{"formula": "Au3Fe", "sg": "C2/m", "xc": "SevenNet-0 (machine-learned potential)", "remark": "doubtful: it relaxed to a cell whose proportions differ from the given one's by over 8%", "modulus of rigidity (Hill average) [GPa]": 19.94, "aggregate Young's modulus Y (VRH) [GPa]": 56.45, "ν (Hill average)": 0.416, "longitudinal wave speed c_L in a polycrystal [km/s]": 2.930, "transverse wave speed c_T in a polycrystalline solid [km/s]": 1.112, "θ_D from the mean sound velocity [K]": 147.1}
{"formula": "cubic hafnium(IV) oxide", "xc": "MACE-MPA-0 (machine-learned potential)", "modulus of rigidity (Hill average) [GPa]": 111.1, "aggregate Young's modulus Y (VRH) [GPa]": 290.0, "energy relative to the P21/c phase [meV per atom]": 72.88, "ν (Hill average)": 0.305, "longitudinal wave speed c_L in a polycrystal [km/s]": 6.081, "transverse wave speed c_T in a polycrystalline solid [km/s]": 3.221, "experimental value": "HfO2 (P21/c): shear modulus 109.2 GPa (powder, sonic resonance at room temperature), Young's modulus 283.6 GPa (powder, sonic resonance at room temperature); HfO2 (phase not stated): Poisson's ratio 0.2"}
{"formula": "monocalcium ferrite (CaFe2O4)", "sg": "No. 141", "xc": "PET-OMat-S (machine-learned potential)", "remark": "doubtful: it relaxed to a cell whose proportions differ from the given one's by over 8%", "modulus of rigidity (Hill average) [GPa]": 27.01, "aggregate Young's modulus Y (VRH) [GPa]": 76.18, "ν (Hill average)": 0.410, "longitudinal wave speed c_L in a polycrystal [km/s]": 6.583, "transverse wave speed c_T in a polycrystalline solid [km/s]": 2.570, "θ_D from the mean sound velocity [K]": 373.6}
{"formula": "Al2NP", "sg": "No. 31", "xc": "GGA-PBEsol", "modulus of rigidity (Hill average) [GPa]": 51.71, "aggregate Young's modulus Y (VRH) [GPa]": 135.6}
{"formula": "CaTaO3", "sg": "No. 221", "xc": "MACE-MPA-0 (machine-learned potential)", "modulus of rigidity (Hill average) [GPa]": 56.75, "aggregate Young's modulus Y (VRH) [GPa]": 155.1, "C11 [GPa]": 380.8, "C12 [GPa]": 100.0, "C44 [GPa]": 27.66, "ν (Hill average)": 0.366}
{"formula": "Ni3Cu3Sn2", "sg": "No. 25", "xc": "PET-OMat-S (machine-learned potential)", "modulus of rigidity (Hill average) [GPa]": 44.44, "aggregate Young's modulus Y (VRH) [GPa]": 120.3}
{"formula": "InScO3", "sg": "C2/m", "xc": "MACE-MPA-0 (machine-learned potential)", "modulus of rigidity (Hill average) [GPa]": 43.29, "aggregate Young's modulus Y (VRH) [GPa]": 118.0, "ν (Hill average)": 0.363, "longitudinal wave speed c_L in a polycrystal [km/s]": 6.164, "transverse wave speed c_T in a polycrystalline solid [km/s]": 2.860, "θ_D from the mean sound velocity [K]": 407.4}
{"formula": "K2BiNbO6", "sg": "No. 225", "xc": "MACE-MPA-0 (machine-learned potential)", "modulus of rigidity (Hill average) [GPa]": 84.77, "aggregate Young's modulus Y (VRH) [GPa]": 206.5, "C11 [GPa]": 274.6, "C12 [GPa]": 45.91, "C44 [GPa]": 69.27, "ν (Hill average)": 0.218}
{"formula": "TaVC", "sg": "No. 156", "xc": "PET-OMat-S (machine-learned potential)", "modulus of rigidity (Hill average) [GPa]": 94.80, "aggregate Young's modulus Y (VRH) [GPa]": 248.8, "C11 [GPa]": 402.4, "C12 [GPa]": 122.9, "C13 [GPa]": 134.9, "C33 [GPa]": 397.5}
{"formula": "AgCoSn", "sg": "No. 139", "xc": "PET-OMat-S (machine-learned potential)", "modulus of rigidity (Hill average) [GPa]": 26.55, "aggregate Young's modulus Y (VRH) [GPa]": 73.21, "C11 [GPa]": 124.4, "C12 [GPa]": 104.0, "C13 [GPa]": 80.50, "C33 [GPa]": 128.6}
{"formula": "Fe2Pt3Pd3", "sg": "P4mm", "xc": "PET-OMat-S (machine-learned potential)", "modulus of rigidity (Hill average) [GPa]": 73.64, "aggregate Young's modulus Y (VRH) [GPa]": 193.3, "C11 [GPa]": 232.8, "C12 [GPa]": 144.6, "C13 [GPa]": 140.5, "C33 [GPa]": 230.1}
{"formula": "Ti2V2CN", "sg": "No. 119", "xc": "PET-OMat-S (machine-learned potential)", "modulus of rigidity (Hill average) [GPa]": 69.32, "aggregate Young's modulus Y (VRH) [GPa]": 180.9, "C11 [GPa]": 363.6, "C12 [GPa]": 123.6, "C13 [GPa]": 76.49, "C33 [GPa]": 193.4}